Calculated properties

Crystal	Space group	Case	measured	Theory	Volume [Å³/atom]
tetragonal MgF₂ (magnesium difluoride)	P4₂/nmc	-	MgF2 (P42/mnm): volume = 10.73 Å³/atom (diffraction)	rev-vdW-DF2	11
wadeite (K₂ZrSi₃O₉)	-	-	volume = 14.02 Å³/atom (diffraction)	r²SCAN	14
Na2W2O7	Cm	-	Na2W2O7 (Cmce): volume = 14.36 Å³/atom (diffraction)	r2SCAN+U	14
orthorhombic GdFeC₂ (gadolinium iron carbide)	Amm2	-	-	r²SCAN	13
K2LiNbO4	I-4	-	-	r²SCAN	16
cubic SrPd₃H (strontium palladium hydride)	Pm-3m	-	-	r²SCAN	15
hexagonal ordered Hf₀.₅Ti₀.₅Ni₃	P-6m2	-	-	r²SCAN	12
tetragonal O8 Si2 Sr2 V1	P4bm	-	-	r2SCAN+U	14
trigonal SnWO₄ (stannous tungstate)	P3₁21	-	SnWO4 (Pnna): volume = 13.65 Å³/atom (diffraction)	GGA-PBE	23
orthorhombic RbYMnTe₃ (rubidium yttrium manganese telluride)	Cmcm	-	-	r2SCAN+rVV10	34
trigonal SrPd₅H₆ (strontium palladium hydride)	P3m1	-	-	r²SCAN	11
monoclinic Ni(NH₃)₂Cl₂ (diamminedichloronickel(II))	C2/m	-	-	HSE06+D3	10
tetragonal CsPd₃O₄ (cesium palladium oxide)	P4/mmm	-	-	r²SCAN	20
orthorhombic BiTaO₄ (bismuth orthotantalate)	Cmc2₁	-	BiTaO4 (Pnna): volume = 13.72 Å³/atom (diffraction)	r2SCANh	14
monoclinic Ge1 O6 Si2	C2/c	-	-	GGA-PBE	14
cubic Ca1 Mn3 O12 Si4	Im-3	-	-	r2SCAN+U	9
Li5Cu3Re8O32	P3	-	-	r²SCAN	36
rhombohedral B2 K2 O6 Zr1	R-3m	-	volume = 12.83 Å³/atom (diffraction)	r2SCAN+rVV10	13
Mo2O5	C2/c	-	-	r2SCAN+U	15
CsRbPa2Se6	P4/mmm	-	-	r²SCAN	33
monoclinic FeO₂ (iron dioxide)	C2	-	FeO2 (P1): volume = 14.21 Å³/atom (diffraction)	r2SCAN+U	12
S2O3Cl4	P1	-	-	rev-vdW-DF2	22
orthorhombic La₃HgN (lanthanum mercury nitride)	Imma	nonmagnetic calculation	-	r²SCAN	27
orthorhombic Al1 Li1 O4 Si1	I2₁2₁2₁	-	Al1 Li1 O4 Si1 (Pna21): volume = 11.54 Å³/atom (diffraction)	r²SCAN	10
RhVCl6	Fdd2	-	-	GGA-PBE	25
tetragonal Mn₄CuGa₃ intermetallic	I4/mmm	-	-	r²SCAN	14
BiPdO2Br	Cmcm	-	-	r2SCANh	19
Sr2CdSn	Fm-3m	-	-	r²SCAN	33
rhombohedral Ba₂PtO₂ (barium platinum oxide)	R-3m	-	-	HSE	24
monoclinic CaB₂O₄ (calcium metaborate)	C2	nonmagnetic calculation	CaB2O4 (Pccn): volume = 10.35 Å³/atom (diffraction)	r²SCAN	9
orthorhombic KFeTi₂O₆ (potassium iron titanium oxide)	Imm2	-	-	r²SCAN	13
tetragonal ZrRe₂Si₂ (zirconium rhenium silicide)	I4/mmm	-	-	GGA-PBE	16